Calculated properties

Formula & Symmetry & System & Method & Remark & Result & observed \\
\hline
SiGe2P4 & P21/m & - & PET-OMAD-S (machine-learned potential) & - & V/N 22.2 Å³/atom & - \\
Au3Sn & Pm-3m & - & DFT (LDA) & - & N(E) within ~0.2 eV of E$_{F}$ 0.344 states/eV per atom; Voigt–Reuss–Hill shear modulus 15.60 GPa; Young's modulus (Voigt–Reuss–Hill average) 45.22 GPa; single-crystal elastic constant C11 168.2 GPa; single-crystal elastic constant C12 137.9 GPa; single-crystal elastic constant C44 15.92 GPa & - \\
tetragonal GdPb$_{2}$Sn$_{3}$ & #113 & - & PBE+U & - & E$_{f}$ 0.23 eV/atom & - \\
Hf2GeSiO8 & Cmm2 & - & HSE06@PBE & - & calculated minimum direct band gap 4.392 eV & - \\
trigonal magnesium germanium nitride & #156 & - & PET-OMat-S+D3(BJ) (machine-learned potential) & - & single-crystal elastic constant C44 57.58 GPa & - \\
trigonal Ge$_{7}$Si$_{5}$ & #156 & - & GFN1-xTB (tight binding) & - & V/N 23.3 Å³/atom & - \\
orthorhombic KYHf$_{2}$O$_{6}$ & #38 & - & RPBE & - & directionally averaged hole effective mass (harmonic mean) 1.701 mₑ & - \\
monoclinic PdTeSe & #14 & - & DFT-PBE & - & unit-cell edge length a 6.730 Å; unit cell dimension b 6.361 Å; c-axis lattice parameter 6.498 Å; ρ$_{calc}$ 7.474 g/cm3; mean NN distance 2.595 Å; conventional unit cell angle β 90.81 degrees & - \\
rhombohedral KNbO3 & R3m & started as R3m & DFT-PBE & doubtful: it includes the strain energy of another functional's geometry & E$_{f}$ -2.54 eV/atom & KNbO3 (orthorhombic perovskite, Amm2): formation enthalpy -2.769 eV/atom (powder, 298 K, oxide melt solution calorimetry with thermochemical cycle) \\
LaYNi2Se6 & P4/mmm & - & DFT-r2SCAN & - & calculated E$_{g}$ 0.00 eV & - \\
Sr2HfNbO6 & P4/mmm & +0.75% uniaxial strain along [110] & DFT-PBE & - & N(E) within ~0.2 eV of E$_{F}$ 0.275 states/eV per atom; energy difference ΔE with respect to the unstrained lattice 0.731 meV per atom; applied uniaxial stress (σ > 0 for tension) 2.147 GPa & - \\
tetragonal Mg$_{2}$SnPBr$_{3}$ & #123 & - & DFT (LDA) & - & V/N 24.2 Å³/atom & - \\